Computed values

Formula	Symmetry	Case	Functional	Result
CuMg2InSe4	Cm	-	HSE06	calculated electronic band gap 1.03 eV
C2 In1 V5	No. 71	-	r2SCAN	net spin moment 0.00 μB/atom
Mg1 Ti1	No. 67	-	PBEsol	volume per atom 19.1 Å³ per atom
1T'-TaTe2	No. 12	-	vdW-DF3-opt2	net spin moment 0.00 μB/atom
Ni2 Pd1	No. 139	double counting: fixed, kelvin: 600	r²SCAN+DMFT at 600 K with a fixed double counting, paramagnetic	DMFT spectral gap in the paramagnetic state 0.0 eV
Mn2 Na2 S3	No. 15	-	r²SCAN+rVV10	calculated electronic band gap 2.42 eV
Fe1 Mn1 Si2	No. 4	-	r2SCAN	incompressibility 192 GPa
TiGe	Fm-3m	no spin	r2SCAN	E_form -0.54 eV atom⁻¹
Al1 Hf1 Ni1	No. 189	pH: 7	a Pourbaix diagram (r²SCAN, with tabulated energies of ions and oxides)	aqueous decomposition free energy ΔG_pbx at 1.23 V and pH 7 6.65 eV atom⁻¹; dissolved plus gaseous atom fraction on an O- and H-free basis (pH = 7, E = 1.23 V) 33 %; PBR based on oxygen-containing solid products (pH 7, 1.23 V) 1.8
Cu2 Rb2 Sn1 Te4	No. 42	-	r²SCAN+rVV10	net spin moment 0.00 μB/atom
O4 Sn1 Ti1	No. 65	-	HSE06	calculated lowest direct bandgap 3.43 eV; calculated SOC-corrected band gap 3.43 eV
Ac1 Bi2 Hg1	No. 129	-	r²SCAN+rVV10	volume per atom 31.0 Å³ per atom